## C4H2NBr2 (P-1), no spin
r2SCAN+D4 results
formation energy: 0.3 eV atom⁻¹

## FePt2AuO6 (Cmmm)
r2SCAN+U results
net magnetic moment μ: 0.0 μB/atom

## AgAu3I4 (C2/m, #12)
DFT-HSE06 results
calculated band gap Eg: 2.1 eV

## Hf3CoN (Cmcm, #63)
r2SCAN+rVV10 results
largest local moment: 0.96 μ_B
magnetic polarization J: 0.11 T
magnitude of the spin polarisation of the Fermi-level density of states: 6 %
energy of the lowest non-ferromagnetic order relative to the ferromagnetic state: 5 meV per magnetic atom

## CsCuBr3 (cesium copper tribromide) (I4/mcm, #140)
r2SCAN+rVV10 results
incompressibility: 21 GPa

## RbCaI3 (Pnma, #62)
DFT-HSE06 results
calculated direct band gap: 4.53 eV

## Lu7U2N10 (R-3m, #166)
DFT-r2SCAN results
density: 11.84 g/cc
energy relative to competing phases: 91 meV per atom
cohesive energy per atom: 6.56 eV atom⁻¹
total density of states (TDOS) at EF: 0.25 per eV per atom

## NaBa3NbO6 (R-3c, #167)
r2SCANh results
V/N: 16 Å3/atom

## KAg2SiTe4 (I-42m, #121)
DFT-r2SCAN results
V/N: 31 Å3/atom

## Mn2CrTaO6 (R3, #146)
PBE+U results
formation energy: -2.5 eV atom⁻¹

## Na2CrF4 (P21/c)
r2SCAN+U fit to orders, Monte Carlo results
TC from Jij fitted to energies of spin configurations: 8 K

## Fe2VO5 (C2/c, #15)
r2SCAN+U results
formation energy: -2.0 eV atom⁻¹

## Mn9O8Cl2 (R-3m, #166)
r2SCAN+U results
formation energy: -1.9 eV atom⁻¹

## RhPdIn2 (Fm-3m, #225)
DFT-r2SCAN results
incompressibility: 152 GPa

## LiAcTeF2 (R-3m, #166)
DFT-r2SCAN results
high-frequency dielectric constant ε∞ (r2SCAN): 4.27

## YBiTe3 (P3m1, #156), gap: HSE06, wavelength: 589, thickness: 500
r2SCAN with independent particles and HSE06's gap, where absorption reaches 1 per μm results
optical absorption edge taken at α = 1 μm⁻¹: 1.42 eV

## SrNiIr (Imma, #74)
DFT-r2SCAN results
net magnetic moment μ: 0.1 μB/atom

## Cs2HgCrCl6 (I4/mmm, #139)
r2SCAN+U+rVV10 results
V/N: 28 Å3/atom

## Si2I2Br3 (P-1)
DFT-HSE06 results
calculated direct band gap: 3.23 eV

## Cs2MgHfTe4 (C222, #21)
DFT-HSE06 results
calculated direct band gap: 2.43 eV

## NdMg5As4 (P-3m1, #164)
DFT-r2SCAN results
density: 4.23 g/cc
energy relative to competing phases: 32 meV per atom
total density of states (TDOS) at EF: 0.13 per eV per atom

## Bi2O2BrCl (P4mm, #99)
r2SCAN+D4 results
density: 7.85 g/cc
energy relative to competing phases: 2 meV per atom

## LiOs2B (P63/mmc, #194)
DFT-r2SCAN results
largest local moment: 0.22 μ_B
magnetic polarization J: 0.15 T
magnitude of the spin polarisation of the Fermi-level density of states: 22 %
energy of the lowest non-ferromagnetic order relative to the ferromagnetic state: 1 meV per magnetic atom

## PH5Cl4 (Cm)
r2SCAN+rVV10 results
calculated direct band gap: 5.25 eV

## Na2NpF6 (P321, #150)
DFT-r2SCAN results
formation energy: -3.6 eV atom⁻¹

## Na2PbI4 (I4/mmm, #139)
DFT-r2SCAN results
high-frequency dielectric constant ε∞ (r2SCAN): 4.76

## RbMn4AsSe3 (Amm2, #38)
DFT-r2SCAN results
density: 3.97 g/cc
energy relative to competing phases: 10 meV per atom
cohesive energy per atom: 3.60 eV atom⁻¹

## Ni2PdBr6 (P2/m, #10)
r2SCAN+rVV10 results
V/N: 25 Å3/atom

## Ba2BeP2 (Ibam, #72)
AFQMC on cohesion (with the RPA's size correction) results
cohesive energy from auxiliary-field quantum Monte Carlo: 3.90 eV atom⁻¹
relative correlation contribution to the cohesive energy: 40 %

## SmTaO4 (samarium tantalate) (I41/amd, #141)
DFT-PBE results
remark: 4f moments left out
net magnetic moment μ: 0.0 μB/atom

## Sr2NiWO6 (I4/m)
DFT-PBE results
largest local moment: 1.55 μ_B
magnetic polarization J: 0.00 T
energy of the lowest non-ferromagnetic order relative to the ferromagnetic state: -46 meV per magnetic atom
observed: ordered moment 1.9 μB (for Ni, give or take 0.2, at 1.5 K, by neutron diffraction, on a powder)

## Sr3CeS7 (Imm2, #44)
r2SCAN+rVV10 results
formation energy: -1.9 eV atom⁻¹